Highest zone-center phonon (calculated without LO-TO splitting): theory against experiment

orthorhombic PdSe2 (Pbca): calculated: DFT (PBE) 253 cm⁻¹; PBE0 286 cm⁻¹; DFT (PBEsol) 196 cm⁻¹; hybrid DFT (HSE06) 285 cm⁻¹; r2SCAN+D3 269 cm⁻¹ | lab: 271.5 cm⁻¹ (orthorhombic puckered pentagonal layered, 300 K, Raman)
CaBPO5 (P3221): calculated: MACE-MPA-0 (machine-learned potential) 1170 cm⁻¹ | lab: 1230 cm⁻¹ (powder, FTIR absorption)
tetragonal zircon BiVO4 (I41/amd): calculated: DFT (PBEsol) 861.8 cm⁻¹; DFT (PBE) 837.4 cm⁻¹; DFT (r2SCAN) 876.8 cm⁻¹; PBE0 906.5 cm⁻¹; hybrid DFT (HSE06) 904 cm⁻¹ | lab: 858 cm⁻¹ (Raman)
cubic AlAs: calculated: DFT (PBEsol) 353.4 cm⁻¹; DFT (r2SCAN) 357.7 cm⁻¹; B3LYP 351 cm⁻¹; hybrid DFT (HSE06) 361 cm⁻¹; r2SCAN+rVV10 360 cm⁻¹ | lab: 363 cm⁻¹ (zinc blende, Raman)
C6H10N22O4 (P-1): calculated: PET-OMAD-S+D3(BJ) (machine-learned potential) 3431 cm⁻¹; r2SCAN+D3(BJ) 3589 cm⁻¹; HSE06+D3(BJ) 3638 cm⁻¹; rVV10 3459 cm⁻¹ | lab: 3417 cm⁻¹ (infrared)
orthorhombic ZnGeN2: calculated: DFT (PBE) 737.2 cm⁻¹; DFT (PBEsol) 761 cm⁻¹; DFT (r2SCAN) 785 cm⁻¹ | lab: 785.9 cm⁻¹ (single crystal, polarized micro-Raman)
γ-Li3PO4: calculated: DFT (PBEsol) 1123 cm⁻¹; PET-OMAD-S (machine-learned potential) 1113 cm⁻¹; DFT (r2SCAN) 1150 cm⁻¹ | lab: 1153 cm⁻¹ (powder, infrared absorption)
double perovskite Cs2NaFeCl6: calculated: DFT (PBE) 266 cm⁻¹; MS2 284 cm⁻¹; DFT (PBEsol) 284 cm⁻¹; DFT-LDA 300 cm⁻¹; DFT (r2SCAN) 287 cm⁻¹ | lab: 299.7 cm⁻¹ (single crystal, 110 K, polarised Raman scattering)